Crystal & Symmetry & System & Functional & Bulk modulus [GPa] & observed \\
\hline
Tl$_4$SnS$_4$ & P$\bar{4}$3m & - & DFT-PBEsol & 29 & - \\
ScN & F-43m & on the lattice of InN & DFT-r2SCAN & 115 & ScN (Fm-3m): bulk modulus = 221 GPa (powder, synchrotron XRD in a diamond anvil cell to 53.9 GPa) \\
FeB-type thorium monosilicide & - & - & DFT-PBEsol & 102 & - \\
hexagonal InGaO3 & P63/mmc & - & DFT-r2SCAN & 198 & - \\
Fe3Rh2Co3Ga2 & P4mm & - & MACE-MPA-0 (machine-learned potential) & 192 & - \\
cubic perovskite potassium manganese trifluoride & Pm$\bar{3}$m & - & DFT-PBEsol & 70 & bulk modulus = 64.9 GPa (adiabatic) \\
TiMo$_2$ & P$\bar{3}$m1 & - & MACE-MPA-0 (machine-learned potential) & 210 & - \\
MoPtS$_4$ & P$\bar{6}$m2 & - & rVV10 & 48 & - \\
HgTe & F-43m & - & DFT (LDA) & 48 & bulk modulus = 42.3 GPa \\
IrCoAl$_2$ & Fm$\bar{3}$m & - & DFT-PBE & 203 & - \\
α′-Ag$_3$In & - & - & PET-OMAD-S (machine-learned potential) & 94 & - \\
AlSb & F-43m & - & DFT-PBE & 49 & bulk modulus = 59.2 GPa \\